Simulation summary

Within DFT (r2SCAN), In2GaP3 (I-4m2) is found to have an average volume per atom of 23.8 Å3/atom.
In the lab, InAs0.5Sb0.5 (alloy, zinc blende, F-43m) shows a band gap of 0.11 eV (film, 5 K, magneto-infrared transmission). Within DFT (PBEsol), ordered InAs<sub>0.5</sub>Sb<sub>0.5</sub> (R-3m) is found to have a calculated band gap of 0.00 eV.
An atomically thin sheet of ordered GaTe<sub>0.5</sub>Se<sub>0.5</sub> was studied in PBEsol+D3(BJ) (remark: doubtful), where its ionization energy equals 4.99 eV.
WMoTe4 (P-3m1) was studied in HSE06@PBE, where its calculated band gap equals 1.11 eV.
Within DFT (PBEsol), Ag<sub>2</sub>NiSn (Pmmn) (pressure: 5 GPa) is found to have an a-axis lattice constant of 4.502 angstrom, a b lattice parameter of 5.444 angstrom, a cell parameter along the c axis of 5.076 angstrom, a mass per unit volume of 10.49 g/cm³, an average distance from each atom to its closest neighbor of 2.690 angstrom and a shortest Ni–X distance (X in the first shell) of 2.665 angstrom.
Pb<sub>4</sub>As (I4/mmm) (strained +4.5% in shear between [100] and [001]) was studied in DFT (PBE), where its density of states within about 0.2 eV of the Fermi energy equals 0.494 states/eV per atom, its strain energy equals 3.242 meV per atom and its shear stress τ equals 0.712 GPa.
MnFe<sub>4</sub> (I4/mmm) ((001) plane strained biaxially by -2%) was studied in DFT (PBE) (remark: doubtful), where its total magnetic moment per atom equals 0.68 μB per atom.
Within DFT (PBE), WC-type vanadium nitride (P-6m2) is found to have a min. optical phonon freq. at Γ (imag. as negative) of 543.0 cm^-1.
CsCl-type LaZn ((111) plane strained biaxially by -3%) was studied in DFT (PBEsol) (remark: without LO-TO splitting), where its highest phonon wavenumber at q = 0 (without LO–TO splitting) equals 142 cm^-1.
TaHfN<sub>2</sub> (P4/mmm) was studied in DFT (PBE), where its ⟨v<sub>F</sub>⟩ equals 9.947 10⁵ m/s.
ordered Hf<sub>0.5</sub>Ti<sub>0.5</sub>C (Cmmm) was studied in DFT (LDA), where its formation energy from the elements equals -0.11 eV atom⁻¹.
Mg<sub>2</sub>Pt<sub>3</sub>O<sub>8</sub> (P6<sub>3</sub>mc) was studied in DFT (PBEsol), where its electron band mass equals 1.33 m_0.
GeSi<sub>2</sub>N<sub>4</sub> (Cc) (uniaxially strained by -0.8% along [100]) was studied in HSE06@PBE, where its calculated lowest direct band-gap energy E<sub>dir</sub> equals 4.861 eV.
Li2HgGeO4 (C2221, no. 20) was studied in MS2, where its electron band mass equals 0.39 m_0.
In the lab, unstrained Sb2Se1.5Te1.5 (alloy) shows an optical gap of 0.09 eV (optical properties). Sb4Se3Te3 (Pmn21) (+0.5% biaxial strain in the (010) plane) was studied in HSE06@PBE, where its calculated band gap equals 0.61 eV.
As measured, Ag (P63/mmc) has a = 2.93, c = 4.79 Å (diffraction). As measured, Ag (Fm-3m) has a density of 10.5 g/cm³ (pure). hcp Ag (P63/mmc) (started as hcp) was studied in DFT (PBE), where its mass per unit volume equals 10.04 g/cm³, its average distance from each atom to its closest neighbor equals 2.916 angstrom, its a-axis lattice constant equals 2.916 angstrom, its cell parameter along the c axis equals 4.845 angstrom and its minimum distance from Ag to any other atom equals 2.916 angstrom.
ordered Mg<sub>0.5</sub>Zn<sub>0.5</sub>O (Pmn2<sub>1</sub>) was studied in PBEsol+D3(BJ) (remark: doubtful: it includes the strain energy of another functional's geometry), where its formation energy from the elements equals -2.05 eV atom⁻¹.
Within HSE06@PBE, an atomically thin sheet of germanium monosulfide (GeS) (uniaxial strain ε<sub>yy</sub> = +0.8%, y in-plane and ⊥ shortest lattice vector) is found to have an E<sub>vac</sub> − E<sub>CBM</sub> of 3.01 eV.
Within DFT (LDA), HfZr<sub>2</sub>TiSe<sub>8</sub> (R3m) is found to have a density of states within about 0.4 eV of the Fermi energy of 0.417 states/eV per atom.
Within GFN1-xTB (tight binding), TaMo<sub>3</sub>S<sub>8</sub> (P-6m2) (uniaxially strained by +4.5% along [0001]) (remark: doubtful: it relaxed to a cell whose proportions differ from the given one's by over 8%) is found to have a calculated band gap of 0.00 eV.
Within DFT (PBEsol), In5BN4P2 (P3m1) (-1% biaxial strain in the (0001) plane) is found to have an average volume per atom of 16.1 Å3/atom.
Within DFT (PBEsol), Li<sub>2</sub>TaNbO<sub>6</sub> (R3) ((11-20) plane strained biaxially by -2.25%) is found to have an average volume per atom of 10.2 Å3/atom.
Within SevenNet-0 (machine-learned potential), Cd3SSeTe (P3m1) (keeping the Hg3SSeTe lattice) is found to have a G<sub>Hill</sub> of 11.88 GPa, a VRH-averaged elastic modulus E of 32.00 GPa, an elastic stiffness constant C<sub>11</sub> of 52.53 GPa, an elastic stiffness constant C<sub>12</sub> of 26.32 GPa, an elastic stiffness constant C<sub>13</sub> of 24.48 GPa and an elastic stiffness constant C<sub>33</sub> of 58.21 GPa.
Within SevenNet-0 (machine-learned potential), Ge<sub>2</sub>HfZrO<sub>6</sub> (P4mm) is found to have a formation energy from the elements of -2.32 eV atom⁻¹.
Within TASK, PbSnSSe (R3m) (strained +4.5% in shear between [1-100] and [0001]) is found to have a calculated lowest direct band-gap energy E<sub>dir</sub> of 0.821 eV.
Within DFT (PBEsol), ordered Sc<sub>0.75</sub>In<sub>0.25</sub>N (C2/m) ((001) plane strained biaxially by +2%) is found to have an average volume per atom of 11.8 Å3/atom.
tantalum (Ta) (Im-3m) ((110) plane strained biaxially by +4.5%) was studied in PBEsol+SOC, where its density of states within about 0.2 eV of the Fermi energy equals 1.511 states/eV per atom and its ⟨v<sub>F</sub>⟩ equals 5.255 10⁵ m/s.
Within MACE-MPA-0 (machine-learned potential), InGaSbAs (P3m1) is found to have a formation energy from the elements of -0.14 eV atom⁻¹.
AuScTe<sub>2</sub> (P4/mmm) was studied in DFT (LDA), where its density of states within about 0.4 eV of the Fermi energy equals 0.474 states/eV per atom.
Within DFT (r2SCAN), SnGeSi<sub>2</sub>O<sub>8</sub> (P1) (+2.4% biaxial strain in (001), no Poisson relaxation) is found to have a calculated lowest direct band-gap energy E<sub>dir</sub> of 3.820 eV.
TiTaNbN<sub>3</sub> (Imm2) (uniaxially strained by -0.5% along [010]) was studied in DFT (PBEsol), where its average volume per atom equals 10.2 Å3/atom.
ordered GaSe<sub>0.5</sub>S<sub>0.5</sub> (P-3m1) was studied in RPBE+D3, where its min. optical phonon freq. at Γ (imag. as negative) equals 22.12 cm^-1.